Calculated properties

MoVN₂ in P6̄m2 by optB86b-vdW -> density of states within about 0.2 eV of the Fermi level 0.415 states/eV per atom, mean Fermi velocity 3.589 10⁵ m/s
face-centered cubic platinum, -3% equibiaxial strain in (001) by DFT-r2SCAN -> density of states within about 0.2 eV of the Fermi level 1.663 states/eV per atom, mean Fermi velocity 4.382 10⁵ m/s, Drude plasma energy (mean over directions) 9.052 eV, Drude plasma energy (in the basal plane) 9.136 eV, Drude plasma energy (along c) 8.880 eV, resistivity times mean free path, ρλ (mean over directions) 3.661 10⁻¹⁶ Ω m² [measured: unstrained Pt (Fm-3m): plasma energy 5.15 eV (Drude fit by eye to infrared optical constants), plasma energy 5.1 eV]
AuAg2In in P3m1 by DFT-PBE -> density of states within about 0.2 eV of the Fermi level 0.234 states/eV per atom, mean Fermi velocity 10.86 10⁵ m/s
CSi3 in P3m1 by DFT-r2SCAN -> density of states within about 0.2 eV of the Fermi level 0.169 states/eV per atom, mean Fermi velocity 4.904 10⁵ m/s
L12 ZrIr₃ in Pm3̄m by DFT (LDA) -> density of states within about 0.2 eV of the Fermi level 0.667 states/eV per atom, mean Fermi velocity 5.395 10⁵ m/s
Au₂BiSn in P6̄m2 by MS2 -> density of states within about 0.2 eV of the Fermi level 0.447 states/eV per atom
antifluorite Mg2Sn in Fm-3m, +3% biaxial strain in the (001) plane by PBE+SOC -> density of states within about 0.2 eV of the Fermi level 0.110 states/eV per atom
B2 rhodium aluminide in Pm3̄m by DFT-r2SCAN -> density of states within about 0.2 eV of the Fermi level 0.242 states/eV per atom, mean Fermi velocity 6.148 10⁵ m/s, Drude plasma energy (mean over directions) 4.986 eV, resistivity times mean free path, ρλ (mean over directions) 17.34 10⁻¹⁶ Ω m²